{"formula": "orthorhombic CoB", "sg": "Pnma, No. 62", "measured": "volume 7.86 Å³/atom (diffraction)", "xc": "DFT-PBE", "atomic volume [Å³/atom]": 7.7}
{"formula": "orthorhombic AlInSc2YN5", "sg": "Imm2, No. 44", "xc": "SevenNet-l3i5 (machine-learned potential)", "atomic volume [Å³/atom]": 12.0}
{"formula": "CuAu-ordered Ga2AsP", "xc": "PBE+D3(BJ)", "atomic volume [Å³/atom]": 21.9}
{"formula": "monoclinic Sn2Ni2CoS2", "sg": "C2/m, No. 12", "xc": "DFT-PBEsol", "atomic volume [Å³/atom]": 15.5}